Calculated properties

## Sr2Pd2In (space group C2/c), +1.6% uniaxial strain along [001]
r2SCAN+rVV10 results
cell volume per atom: 25.3 Å³/atom
observed: unstrained Sr2Pd2In (C2/c): volume = 25.54 Å³/atom (diffraction)

## tetragonal FeTe (space group P4/nmm)
DFT-LDA results
magnetization M: 0.96 Bohr magnetons per atom

## Fe2SeTe (space group P-3m1, No. 164)
PET-OMat-S (machine-learned potential) results
remark: without LO-TO splitting
maximum zone-center phonon frequency (no LO-TO splitting): 226 cm-1

## LuAlO3 (space group P6_3/mmc, No. 194)
r2SCAN meta-GGA results
cell volume per atom: 11.3 Å³/atom

## Ag2Cl (space group P-3m1, No. 164)
DFT-LDA results
calculated density: 7.954 g/cm^3
⟨dNN⟩: 2.687 angstrom
unit-cell edge length a: 3.193 angstrom
c lattice constant: 5.939 angstrom
mean distance between the chlorine site and the 6 closest atoms: 2.687 angstrom

## GaAlBN3 (space group P3m1, No. 156)
MACE-MPA-0 (machine-learned potential) results
elastic tensor component C44: 98.96 GPa
polycrystalline Poisson's ratio ν (Hill average): 0.315
empirically predicted hardness HV: 13.69 GPa
longitudinal wave velocity of the polycrystalline aggregate: 8.717 km s⁻¹
vt (polycrystal): 4.528 km s⁻¹
Debye temperature from elastic constants: 715.9 K

## WMoN2 (space group P-6m2, No. 187)
PET-OMAD-S (machine-learned potential) results
ΔHf: -0.51 eV atom⁻¹

## Pb2Si3 (space group C2/m)
PET-OMat-S (machine-learned potential) results
ΔHf: 0.34 eV atom⁻¹

## Li3Bi (space group P6_3/mmc, No. 194)
DFT (PBEsol) results
cell volume per atom: 20.5 Å³/atom

## MnP-type PtGe (space group Pnma, No. 62), (001) biaxial strain, ε = +1.5%
DFT (PBE) results
electronic density of states near the Fermi level (within about 0.2 eV): 0.242 states/eV per atom

## bridgmanite (MgSiO3) (space group Pnma, No. 62), [100] axis strained uniaxially by +0.75%
DFT (PBEsol) results
largest Si–ligand distance in the first coordination shell: 1.805 angstrom
average Poisson strain: -0.171 %

## ZrCl4 (space group P2/c, No. 13)
PBE0 results
calculated Eg: 5.62 eV